Task: estimate the HSE06+D3(BJ) result for 3R-NbS2 (+3% shear strain between [11-20] and [0001]).
Answer: DOS within ~0.2 eV of E_F 0.699 states/eV per atom, mean Fermi speed 3.002 10⁵ m/s, strain energy E_s 0.893 meV per atom and shear stress component 0.526 GPa

Task: estimate the hybrid DFT (HSE06) result for Ba2La4SO7 (R3m) (remark: doubtful: it includes the strain energy of another functional's geometry).
Answer: ΔH_mix relative to BaLa2O4 (Fd-3m) and BaLa2S4 (Fd-3m) 29.39 meV per atom

Task: estimate the hybrid DFT (HSE06) result for LaGd3Y4Bi4 (C2/m).
Answer: mean atomic volume 30.2 Å^3/atom

Q: What does DFT (PBEsol) give for WN (Pnma)?
A: The DOS within ~0.2 eV of E_F is 0.406 states/eV per atom, the Hill-averaged shear modulus G_H is 231.9 GPa, the Young's modulus E in the Hill approximation is 582.2 GPa, the energy relative to the WC-type phase is -111.0 meV per atom, the polycrystalline Poisson's ratio ν (Hill average) is 0.255 and the longitudinal sound speed in the polycrystalline material is 6.553 km s⁻¹.
Experiment gives WN (phase not stated) a Young's modulus of 390 GPa (single crystal).

Task: estimate the PET-MAD-S 1.6 (machine-learned potential) result for In5Ga2As3Bi4 (R3m).
Answer: elastic stiffness c44 20.15 GPa, polycrystalline Poisson's ratio ν (Hill average) 0.289, longitudinal sound speed in the polycrystalline material 3.307 km s⁻¹, aggregate shear-wave velocity V_S 1.802 km s⁻¹ and elastic Debye temperature θ_D 188.1 K

Task: estimate the DD-PBE0 result for ZnGa4P4S (R3m).
Answer: calculated direct band gap 2.230 eV

Task: estimate the DFT (PBEsol) result for GaB3N3As (R3m).
Answer: DOS within ~0.2 eV of E_F 0.081 states/eV per atom

Q: What does TASK give for ordered Cs0.75Rb0.25Br (Cmmm) (remark: doubtful)?
A: The m_h* (harmonic average over directions) is 2.103 m0.

Task: estimate the SOGGA11 result for Ga2AlNAs2 (I-4m2) (at 5 GPa).
Answer: softest optical mode frequency at q = 0 (negative if unstable) 45.80 cm-1

Task: estimate the SevenNet-0+D3(BJ) (machine-learned potential) result for KAlGeO4 (I-4) (remark: without LO-TO splitting).
Answer: highest optical phonon frequency at Γ 885 cm-1

Q: What does hybrid DFT (HSE06) give for ordered AuNiAs0.5P0.5 (P4mm)?
A: The calculated VBM–CBM gap is 0.00 eV.

Task: estimate the r2SCAN+rVV10 result for Ca2RuN2 (I4/mmm).
Answer: calculated VBM–CBM gap 0.00 eV

Task: estimate the TPSSh result for TiO2 (C2/m).
Answer: calculated direct band gap 3.666 eV
In the lab, TiO2 (anatase, I41/amd) shows a smallest direct gap of 3.98 eV (experiment quoted from earlier work).

Q: What does HSE12s give for MgP2O6 (P-31m) (on the lattice of MgAs2O6)?
A: The calculated direct band gap is 6.226 eV.

Task: estimate the DFT (PBEsol) result for Li4AuBr5 (R3m).
Answer: mean atomic volume 25.4 Å^3/atom

Task: estimate the PET-OMAD-S (machine-learned potential) result for MgCuAs (P6_3/mmc).
Answer: formation energy -0.31 eV atom⁻¹

Q: What does DFT (PBEsol) give for CsAuMnTe2 (Cmme) (remark: not the ground state)?
A: The Hill-averaged shear modulus G_H is 7.02 GPa, the Young's modulus E in the Hill approximation is 18.66 GPa, the highest spin moment of any atom is 4.322 μB, the polycrystalline Poisson's ratio ν (Hill average) is 0.330, the longitudinal sound speed in the polycrystalline material is 2.072 km s⁻¹ and the aggregate shear-wave velocity V_S is 1.045 km s⁻¹.

Q: What does DFT (r2SCAN) give for Cs2MgI4 (I4/mmm)?
A: The static k value is 8.3.

Q: What does DFT (PBEsol) give for CaHOF (R3m)?
A: The mean atomic volume is 13.4 Å^3/atom.

Q: What does hybrid DFT (HSE06) give for Nb2N (P4_2/mnm)?
A: The DOS within ~0.2 eV of E_F is 0.574 states/eV per atom.

Task: estimate the hybrid DFT (HSE06) result for Rb4OSe (P4/mmm).
Answer: calculated direct band gap 2.298 eV

Task: estimate the DFT (PBEsol) result for CaPb2SnTe4 (P2/m) (remark: doubtful).
Answer: m_h* (harmonic average over directions) 0.075 m0

Q: What does DFT (PBEsol) give for CaAgRhH6 (F-43m) (+1.5% uniaxial strain along [001], other dimensions held)?
A: The softest optical mode frequency at q = 0 (negative if unstable) is -157.9 cm-1, the average high-frequency dielectric constant is 5.893, the directionally averaged long-wavelength refractive index is 2.428 and the birefringence (n_e − n_o) is 0.007.

Q: What does r2SCAN+SOC give for TiRuAl (Cmcm)?
A: The formation energy is -0.61 eV atom⁻¹.

Task: estimate the PET-MAD-S 1.6+D3(BJ) (machine-learned potential) result for ordered Mg0.75Hg0.25O (Imm2).
Answer: softest optical mode frequency at q = 0 (negative if unstable) 57.21 cm-1

Task: estimate the DFT (PBEsol) result for Nb3MoCo2 (Fmm2).
Answer: softest optical mode frequency at q = 0 (negative if unstable) 125.6 cm-1, λ_e-ph 0.497 and electronic mean free path at T = 300 K 2.825 nm

Q: What does PET-OMat-S (machine-learned potential) give for B4P3Sb (P3m1)?
A: The mean atomic volume is 13.3 Å^3/atom.

Q: What does DFT (r2SCAN) give for ZnCd3Sb8 (P1)?
A: The mean atomic volume is 34.7 Å^3/atom.

Task: estimate the hybrid DFT (HSE06) result for TaTiSi4 (Amm2).
Answer: DOS within ~0.2 eV of E_F 0.346 states/eV per atom

Task: estimate the DFT (PBEsol) result for NaScSe2 (R3m).
Answer: average high-frequency dielectric constant 7.411 and directionally averaged long-wavelength refractive index 2.722

Q: What does r2SCAN+SOC give for La2ScSi2 (Immm)?
A: The mean atomic volume is 25.8 Å^3/atom.

Task: estimate the HSE03 result for V9Ti2Re (Cmmm) (+2% biaxial strain in the (010) plane).
Answer: DOS within ~0.4 eV of E_F 1.165 states/eV per atom